First-principles data

TaAsP (space group Cm)
functional: r²SCAN
volume: 17.0 Å³/atom

Ta<sub>2</sub>NiRh (space group No. 10), 4 + 4 superlattice
functional: HSE
volume: 14.9 Å³/atom

CuBSeS (space group P-4), 2 + 2 superlattice
functional: GGA-PBEsol
volume: 15.1 Å³/atom

cesium cadmium bromide (space group No. 194)
functional: LDA
volume: 31.8 Å³/atom
experiment: CsCdBr3 (P63mc): volume 34.87 Å³/atom (293 K, diffraction)

NaLaNiCuAs2 (space group P3m1), 1 + 1 superlattice
functional: r²SCAN
volume: 20.4 Å³/atom

TiNb2Cd (space group P42/mmc)
functional: HISS
volume: 18.0 Å³/atom

L1₂-ordered Pt<sub>3</sub>Ag
functional: MACE-MPA-0 (machine-learned potential)
volume: 15.9 Å³/atom
experiment: volume 14.83 Å³/atom (diffraction)

CuPt-type PtAg
functional: MACE-MPA-0 (machine-learned potential)
volume: 16.4 Å³/atom

Ca<sub>2</sub>Ir<sub>2</sub>In (space group No. 71)
functional: r²SCAN
volume: 22.1 Å³/atom

MoWIrPt<sub>5</sub> (space group No. 8), 2 + 2 superlattice
functional: PET-OMat-S (machine-learned potential)
volume: 15.4 Å³/atom

Ta<sub>2</sub>Cr<sub>3</sub>Co (space group No. 166)
functional: MACE-MPA-0 (machine-learned potential)
volume: 13.6 Å³/atom

ordered InAs<sub>0.5</sub>P<sub>0.5</sub> (space group No. 123), 1 + 1 superlattice
functional: GFN1-xTB (tight binding)
volume: 19.6 Å³/atom